[optPBE-vdW] ZrTiPd in P4/nmm, +0.8% equibiaxial strain in (001): computed energy gap = 0.00 eV
[HISS+SOC] Mo4GaGe in P4/mmm: computed energy gap = 0.00 eV
[LDA] K2TeI6 in Fm-3m: computed energy gap = 1.10 eV; vs measured: K2TeI6 (P21/c): optical gap = 1.38 eV (optical)
[DD-RSH-CAM] Cs2PbSe2O8 in R-3m: computed energy gap = 7.15 eV
[HSE06] Hf2Ti2N3 in I4/mmm: computed energy gap = 0.00 eV
[CAM-B3LYP] Cd3Hg2S5 in R3m, -1% uniaxial strain along [0001]: computed energy gap = 3.60 eV
[evGW0@r²SCAN] La2Hf2O7 in C2/m: computed energy gap = 5.92 eV; vs measured: La2Hf2O7 (pyrochlore, Fd-3m): optical gap = 5.55 eV (film, indirect, annealed at 950 C, transmittance Tauc plot)
[B1WC] Mg2ZnO3 in Cc: computed energy gap = 3.87 eV